First-principles data

Mn2Bi2Cs3O9 (R32) by r2SCAN+U → magnetization M 0.00 μB per atom
Ti3MnS6 (R-3) by r2SCAN+rVV10 → magnetization M 0.33 μB per atom
PbFCl-type calcium bromide fluoride by HSE06 → calculated band-gap energy 6.37 eV
NbSeI3 (C2/c) by r2SCAN+D4 → formation energy from the elements -0.64 eV/atom
barium hydride iodide (BaHI) (P4/nmm) by PBE → volume 29.5 Å³ per atom [measured: volume 28.73 Å³/atom (diffraction)]
MoNaRb2Cl6 (P-6m2) by r²SCAN → density 2.95 g/cm^3, energy relative to competing phases 40 meV/atom, cohesive energy of the solid 3.41 eV/atom
Fe5O3H3F7 (P1) by r2SCAN+U → formation energy from the elements -2.01 eV/atom
Ni3Li5O8 (Cm) by r2SCANh → volume 7.8 Å³ per atom
KBaCaNbO5 (P4/nmm) by r²SCAN → volume 15.7 Å³ per atom
Mg3P2 (Ia-3) by r²SCAN → volume 21.6 Å³ per atom [measured: volume 21.65 Å³/atom (diffraction)]
MgNiO2HF (P3m1) by HSE06 → volume 9.7 Å³ per atom
SnTlSbSe3 (P6_3) by r²SCAN → density 5.89 g/cm^3, energy relative to competing phases 35 meV/atom, cohesive energy of the solid 2.96 eV/atom